First-principles data

Li$_5$Ga$_4$ in P-3m1 by GGA-PBEsol → resistivity at 300 K 12.0 μΩ cm
Zr$_5$Ta in P-62m by HSE → lowest optical phonon at the zone centre (negative if imaginary) 88.56 cm⁻¹
ordered InBr$_2$I$_{0.5}$Cl$_{0.5}$ in Cm by DD-r²SCANH → theoretical smallest direct gap 4.614 eV
YCuSe$_2$ in R-3m by r²SCAN → hole mass (harmonic mean over directions) 0.514 m_e
Hf$_3$VCN$_3$ in I4mm by DFT-LDA (remark: not the ground state; doubtful: it includes the strain energy of another functional's geometry) → formation energy -1.67 eV/atom
NiAu in P4/nmm by rMS-RPBEl → theoretical band gap 0.00 eV
ordered In$_{0.75}$Al$_{0.25}$P$_{0.75}$As$_{0.25}$ in Amm2 by GAM → volume 25.7 Å³/atom
ZB InP, -1% (110) biaxial strain by LDA+SOC → theoretical band gap 0.58 eV [observed: unstrained InP (F-43m): band gap 1.3 eV (300 K)]
MoW3O12 in Cm by HSE → theoretical band gap 2.56 eV
LaCo$_2$SiGe in I4mm by r²SCAN+rVV10 → formation energy -0.60 eV/atom
Zr6ZnSn in Pm-3 by r²SCAN+D3(BJ)+SOC → density of states within about 0.2 eV of the Fermi level 1.048 states/eV per atom
B20 NiSi in P2$_1$3, under uniaxial strain of +1.2% in the [111] direction by AM05 → theoretical band gap 0.00 eV [observed: unstrained NiSi (Pnma): band gap 0 eV (a metal, no gap)]
Hg4CdS5 in I-4m2 by GGA-PBEsol → shear modulus (Hill average) 16.05 GPa, Young's modulus (Hill average) 44.23 GPa, elastic constant C11 88.44 GPa, elastic constant C12 38.90 GPa, elastic constant C13 54.70 GPa, elastic constant C33 71.02 GPa
MgZr$_3$Cu$_2$NiAl$_2$ in Amm2 by HSE → volume 16.9 Å³/atom
CaMgO$_2$ in P4/nmm by evGW0@r²SCAN → theoretical band gap 5.08 eV
Ti$_2$AgZn in I4/mmm by r²SCAN → resistivity times mean free path, ρλ (in the basal plane) 5.632 10⁻¹⁶ Ω m², resistivity times mean free path, ρλ (along c) 12.59 10⁻¹⁶ Ω m²